DFT results

| crystal | space group | system | lab value | theory | remark | result |
|---|---|---|---|---|---|---|
| Mo | #229 | - | volume 15.59 Å³/atom (diffraction) | RPBE | - | average volume per atom 16.0 A^3/atom |
| α-NiS | #194 | - | - | HSEsol | in its own antiferromagnetic order | magnetic moment 0.00 μ_B/atom |
| double perovskite Cs2NaFeCl6 | Fm-3m | on the r2SCAN+U+rVV10 structure | optical gap 2.1 eV (roughly, at room temperature, by optical absorption and photoluminescence, on a single crystal) | G₀W₀@r²SCAN+U | - | calculated VBM–CBM gap 4.31 eV |
| ZnSb2O6 | #136 | - | optical gap 3.38 eV (the weak onset of a forbidden direct transition, at an unstated temperature, from a Tauc plot, on a single crystal) | PBE | - | calculated E_g (direct) 0.54 eV |
| chalcopyrite ZnSiP2 | I-42d | on the r2SCAN structure | bulk modulus 97.5 GPa (powder) | RPA | - | K_0 94 GPa |
| sphalerite ZnSe | - | - | C44 44 GPa (cubic, 293 K) | vdW-DF-cx | - | elastic stiffness constant C33 84.4 GPa; elastic stiffness constant C44 38.0 GPa; elastic stiffness constant C66 38.0 GPa |
| beta-GaS | - | - | a = 3.587, c = 15.504 Å (2H hexagonal (beta), X-ray diffraction) | HSE06 | - | a-axis lattice constant 3.601 Å; unit cell dimension c 17.076 Å |
| SnBa2CsS4Cl | #14 | on the r2SCAN+rVV10 structure | - | CAM-B3LYP | - | calculated E_g (direct) 6.56 eV |